Simulation summary

1. CdP4 (cadmium tetraphosphide) in P2_1/c, (010) surface plane, 7.7 Å film: revPBE+D3(BJ) (remark: doubtful: the cells may differ in a second way, such as a distortion that only some of them made, so their differences needn't come from the stated change) theoretical smallest direct gap 0.583 eV [observed: bulk CdP4 (P21/c): band gap = 0.91 eV]
2. Zr2Ir in I4/mcm, hafnium replacing zirconium, 1 in 16: DFT-PBE density of states within about 0.4 eV of the Fermi level 1.095 states/eV per atom
3. BiIn2GaO6 in R3, neutral indium vacancy defect (site 1 of 2), 30-atom cell: DFT-PBE mean outward shift of the defect site's first shell of neighbours 0.192 Å, largest shift of a host atom 0.585 Å
4. fcc iridium in Fm-3m, (001) surface plane, 9.6 Å film: SevenNet-l3i5 (machine-learned potential) surface energy 2.68 J/m²